Simulation summary

CdZn2S2Se [Imm2] | Stillinger-Weber (force field) | atomic volume 22.3 Å3/atom
Mg7CdO8 [No. 47] | PBEsol | atomic volume 9.9 Å3/atom
NOF (nitrosyl fluoride) [No. 19], at 4.5 GPa | PET-OMat-S+D3(BJ) (machine-learned potential) (remark: doubtful: it relaxed to a cell whose proportions differ from the given one's by over 8%) | atomic volume 11.5 Å3/atom
Ruddlesden-Popper Ba2ZrO4 [No. 139], +2% uniaxial strain along [100] | PET-MAD-S 1.6 (machine-learned potential) | atomic volume 17.1 Å3/atom [measured: unstrained Ba2ZrO4 (I4/mmm): volume 17.16 Å³/atom (diffraction)]
ScInS2 [No. 166] | PET-OMAD-S (machine-learned potential) | atomic volume 21.6 Å3/atom
Cu8Se3O [No. 216] | r2SCAN+D4 | atomic volume 20.2 Å3/atom
Ca2CN2I2 [C2/m] | vdW-DF-C09 | atomic volume 24.5 Å3/atom
CoAgTe4 [No. 10] | BEEF-vdW | atomic volume 26.6 Å3/atom
Ca2AgPt3 [No. 166] | PET-OMat-S (machine-learned potential) | atomic volume 19.7 Å3/atom
LiZnPO4 (lithium zinc phosphate) [No. 82] | PBEsol | atomic volume 11.9 Å3/atom [measured: LiZnPO4 (Cc): volume 11.97 Å³/atom (diffraction)]
ZrTiN2 [No. 164] | PET-OMat-S (machine-learned potential) | atomic volume 10.9 Å3/atom
rock-salt indium nitride | GFN1-xTB (tight binding) | atomic volume 14.3 Å3/atom [measured: InN (P63mc): volume 15.39 Å³/atom (diffraction)]
Ca3SbCl3 [No. 221] | MACE-MPA-0 (machine-learned potential) | atomic volume 30.9 Å3/atom
Ca3Al [No. 187] | r2SCAN | atomic volume 36.1 Å3/atom
LuNi [No. 221] | PBEsol | atomic volume 17.1 Å3/atom
CdPbF6 [No. 148], +1.5% biaxial strain in the (0001) plane | PBEsol | atomic volume 16.6 Å3/atom
ScZnIn2 [P4/mmm] | PBEsol | atomic volume 19.7 Å3/atom
MgInCl3 [No. 221] | AM05 | atomic volume 24.6 Å3/atom
CsKBe2Br6 [No. 8] | r2SCAN | atomic volume 32.4 Å3/atom
Ga7As6Bi [No. 119] | PBEsol | atomic volume 23.8 Å3/atom
InGa4Bi5 [I-4m2] | r2SCAN | atomic volume 33.3 Å3/atom
AsPTe3 [No. 8] | LDA | atomic volume 26.7 Å3/atom
Cs2AuAlH6 [Cm] | HSE06 | atomic volume 22.1 Å3/atom
Pb3Hg2Se2Te3 [R3m] | r2SCAN | atomic volume 30.0 Å3/atom